MgPt2Cd (I4/mmm); r2SCAN; V/N 16 Å³ per atom
In3AsSb2 (P3m1); r2SCAN; V/N 33 Å³ per atom
TaRh2B4 (Immm), +1.5% uniaxial strain along [001]; SevenNet-0 (machine-learned potential) (remark: doubtful: it relaxed to a cell whose proportions differ from the given one's by over 8%); V/N 10 Å³ per atom
ordered Zr0.5Ti0.25Hf0.25N (I4/mmm); r2SCAN; calculated band gap 0.0 eV
PbSbO2F (P21/m); SevenNet-0 (machine-learned potential) (remark: without LO-TO splitting); highest-frequency Γ mode without LO–TO splitting 571 cm^-1
HfTi2Ga (P4/mmm); PBEsol; V/N 17 Å³ per atom
W3VC4 (tungsten vanadium carbide) (Amm2); HSE06; N(E) within ~0.2 eV of E_F 0.349 states/eV per atom
NaBaAlH6 (sodium barium aluminum hydride) (F-43m); PET-OMAD-S+D3(BJ) (machine-learned potential); V/N 12 Å³ per atom
Te2Se (R3m), (0001) biaxial strain, ε = -1.2%; mTASK; calculated band gap 1.0 eV
Ti-Pt-Al compound TiPtAl2 (P4/mmm), cell parameters taken from TiNiAl2; HSE06; calculated band gap 0.0 eV
ordered CuAlSe0.5S1.5 (C2); HSE06; V/N 19 Å³ per atom
ZnIn2SiP4 (I-42m); MACE-MPA-0+D3(BJ) (machine-learned potential); enthalpy of formation -0.2 eV per atom
AlGa3GeAs2Se (Cm); MACE-MPA-0+D3(BJ) (machine-learned potential); bulk modulus B 66 GPa
W-Ir-Ru compound W2IrRu (I4/mmm); HSE06; Debye characteristic temperature from elastic data 421.4 K
Be3HgZn2Te6 (beryllium mercury zinc telluride) (P3m1); rSCAN; calculated lowest direct band-gap energy E_dir 1.272 eV
Lu3FeSb (lutetium iron antimonide) (Pm-3m); HSEsol; N(E) within ~0.2 eV of E_F 0.811 states/eV per atom; G_VRH 23.79 GPa; E_Hill 63.79 GPa; ν (Hill average) 0.341; v_L (polycrystal) 3.186 km s⁻¹; polycrystalline transverse sound velocity 1.567 km s⁻¹
AgAlSe2 (silver aluminum selenide) (P3m1); HSE06; unit-cell parameter a 3.722 Å; c 7.146 Å; mass per unit volume 5.670 g/cm3; mean distance to the closest neighbouring atom 2.550 Å; average distance between Al and its 6 nearest neighbours 2.565 Å; vs experiment: AgAlSe2 (chalcopyrite, I-42d): density = 4.99 g/cm³ (298 K)
CsLiS (P4/nmm); PBEsol; lowest ω_opt(Γ) (< 0 if imaginary) 60.30 cm^-1; direction-averaged optical dielectric constant 4.371; κ_l,avg (300 K) 1.833 W/(m·K); lattice thermal conductivity κ_⊥ (normal to c) at 300 K 2.273 W/(m·K); c-axis κ_lat at 300 K 0.955 W/(m·K); Tr(κ_L)/3 at 300 K with zero isotopic mass variance 1.844 W/(m·K)
K-Na-Ba-Sn compound KNaBaSn (F-43m); PBEsol; enthalpy of formation -0.3 eV per atom
ScSb2SeS3Br (Cm); r2SCAN; average distance between S and its 3 nearest neighbours 2.582 Å; average distance between Se and its 3 nearest neighbours 2.694 Å
Ca4AsBiO (I4mm); r2SCAN; mass per unit volume 4.395 g/cm3; mean distance to the closest neighbouring atom 2.628 Å; unit-cell parameter a 4.612 Å; c 16.35 Å; mean Bi-site bond distance (CN = 9) 3.325 Å
ordered Ga0.75Al0.25P0.75Sb0.25 (R3m); r2SCAN (remark: doubtful: the gap is so narrow that the bands may be inverted); harmonic average of the effective mass of holes over crystal directions 0.253 m_e
AgAlGeO4 (I-4); AFQMC; E_coh per atom 5.081 eV per atom
B2 PtAl (Pm-3m); HSE03; calculated band gap 0.0 eV; vs experiment: PtAl (cubic chiral B20 (FeSi type), P213): band gap = 0 eV (metallic, no gap)